We ran DFT-PBEsol on Ti3Fe3Sn2 in P-6m2 and found that its mean atomic volume is 15.4 A^3/atom.
When Sc2AlN3 in P-3m1 (-1.6% uniaxial strain along [0001]) is calculated with DFT-PBE, the mean atomic volume is 10.4 A^3/atom.
We ran MACE-MPA-0 (machine-learned potential) on the titanium tin oxide Ti₂Sn₃O₁₀ in P-42₁m, tetragonal and found that its E − E(Cmm2 ordering) is -6.379 meV/atom.
When the chromium tungsten nitride CrWN₂ in P-6m2, hexagonal (biaxially strained by -1.5% in the (0001) plane, cell otherwise fixed) is calculated with DFT (LDA), the magnetic moment per atom is 0.00 μ_B/atom.
When the scandium aluminum nitride Sc₃Al₂N₅ in R-3m, rhombohedral is calculated with PET-OMAD-S+D3(BJ) (machine-learned potential), the mean atomic volume is 9.8 A^3/atom.
We ran vdW-DF-cx on ZnS in P63/mmc and found that its mean atomic volume is 16.2 A^3/atom. When ZnS (10-layer polytype, P63mc) is measured, the volume is 19.76 Å³/atom (diffraction).
When CaF2 in Fm-3m is calculated with PBE+D3, the calculated E_gap is 7.19 eV. Experimentally, CaF2 (Fm-3m) has an optical gap of 11.11 eV (single crystal, synchrotron normal-incidence reflectance).
We ran WC on Si₃Se₂O₄ in C2, monoclinic and found that its mean atomic volume is 17.6 A^3/atom.
We ran DFT-PBE on the zinc fluoride ZnF₂ in Pbcn, orthorhombic and found that its calculated smallest direct gap is 3.772 eV. Experimentally, ZnF2 (P42/mnm) has a band gap of 7.0 eV.
We ran DFT-PBEsol on double perovskite Cs₂CuBiCl₆ (at 2 GPa) and found that its mean atomic volume is 26.5 A^3/atom.
When Cu₆InSn intermetallic in P4/mmm, tetragonal is calculated with DFT-PBE (remark: doubtful), the DOS within ~0.2 eV of EF is 0.325 states/eV per atom.
When cubic Li₂S (biaxially strained by +1.2% in the (110) plane) is calculated with DFT-PBE, the mean atomic volume is 15.7 A^3/atom. As measured, unstrained Li2S (Fm-3m) has a volume of 15.62 Å³/atom (diffraction).